MgZn3O4 in Cm, +1.2% biaxial strain in the (100) plane / rigid-ion Morse (force field) / average volume per atom: 11.8 Å3/atom
Ba$_{2}$MnNiO$_{6}$ in P4/mmm, #123, +1% axial strain along [110] at fixed cross-section / DFT-PBE / average nearest-neighbor distance: 2.114 Å / minimum distance from O to its nearest neighbors: 1.905 Å / maximum distance from O to its first-shell neighbors: 1.974 Å
Nb$_{2}$GeSn in P$\bar{6}$m2, #187 / DFT-PBE / electronic density of states near the Fermi level (within about 0.2 eV): 0.656 states/eV per atom / average Fermi velocity: 3.406 10⁵ m/s
In$_{4}$SbAs$_{3}$ in P$\bar{4}$3m, #215 / DFT-r2SCAN / bulk modulus B: 53 GPa
Bi$_{4}$PO$_{4}$Cl in C2/m, #12, (001) in-plane biaxial strain of -3% / DFT-PBE / average volume per atom: 18.7 Å3/atom
NbWO$_{4}$, ultrathin sheet / DFT-PBEsol / ΔE$_{f}$: -2.20 eV atom⁻¹
Ba$_{4}$BiSb in I4mm, #107, (001) in-plane biaxial strain of -3% / DFT-PBEsol / ΔE vs. the undeformed cell: 11.12 meV atom⁻¹ / ⟨σ$_{∥}$⟩ (tension positive): -1.424 GPa
AlBP$_{2}$ in P$\bar{6}$m2, #187 / r²SCAN+rVV10 (remark: doubtful: it includes the strain energy of another functional's geometry) / ΔE$_{f}$: 0.41 eV atom⁻¹
CdZnPt$_{2}$F$_{12}$ in P$\bar{1}$, #2, (001) in-plane biaxial strain of -3% / DFT-PBE / maximum distance from Cd to its first-shell neighbors: 2.263 Å / strain perpendicular to the (001) plane: 3.391 %
lithium calcium silicate in I$\bar{4}$2m, #121 / DFT-PBEsol / average volume per atom: 10.2 Å3/atom; vs measured: volume = 10.33 Å³/atom (diffraction)
MgPbS$_{2}$ in Pmmn, #59 / DFT (LDA) / m$_{e}$*: 0.26 mₑ
Nb$_{5}$CN$_{4}$ in P$\bar{6}$m2, #187 / MS2 / electronic density of states near the Fermi level (within about 0.2 eV): 0.287 states/eV per atom
PbZnSnSe4 in I-4 / PET-MAD-S 1.6+D3(BJ) (machine-learned potential) / average volume per atom: 30.7 Å3/atom
ordered HgS$_{0.25}$Se$_{0.25}$Te$_{0.5}$ in Cm / PET-OMat-S (machine-learned potential) / ΔE$_{f}$: -0.14 eV atom⁻¹
bismuth oxide iodide in Pnma, #62 / r²SCAN+rVV10 / average volume per atom: 25.4 Å3/atom; vs measured: BiOI (P4/nmm): volume = 24.16 Å³/atom (diffraction)
TlTi5S8 in C2/m, +1.2% biaxial strain in the (001) plane / DFT-r2SCAN / lattice parameter a: 18.03 Å / b-axis lattice constant: 3.473 Å / cell parameter along the c axis: 8.802 Å / crystallographic density D$_{x}$: 4.365 g cm⁻³ / average nearest-neighbor distance: 2.497 Å / minimum distance from S to its nearest neighbors: 2.390 Å
Ca$_{2}$Si$_{2}$AsP$_{2}$Cl$_{3}$ in Cm, #8 / DFT-r2SCAN / theoretical smallest valence-to-conduction band gap at the same k-point: 0.187 eV
yttrium orthoaluminate in R$\bar{3}$c, #167 / GW (G₀W₀@PBE) / theoretical energy band gap: 7.16 eV
tin(II) telluride, ultrathin sheet / optB86b-vdW / ionization potential (IP): 4.19 eV
CdZrNi$_{2}$In in Cmmm, #65 / DFT-PBEsol / electronic density of states near the Fermi level (within about 0.2 eV): 0.600 states/eV per atom
Cd2HgF6 in P-3m1 / DFT-PBEsol (remark: doubtful) / directional harmonic mean hole mass ⟨1/m$_{h}$*⟩⁻¹: 2.779 mₑ
paraelectric LN in R$\bar{3}$c, #167 / MACE-MPA-0 (machine-learned potential) / energy relative to the C2/m phase: -12.46 meV atom⁻¹
Ga2AlBAs4 in P3m1, -3% uniaxial strain along [1-100] / GFN1-xTB (tight binding) / lowest zone-centre optic mode frequency (negative when imaginary): 28.74 cm⁻¹
Ir$_{3}$Co$_{3}$Al$_{2}$ in P$\bar{6}$m2, #187 / vdW-DF2 / electronic density of states near the Fermi level (within about 0.2 eV): 1.554 states/eV per atom / spin polarisation in the vicinity of the Fermi level: -44.04 % / maximum local spin moment: 1.542 μB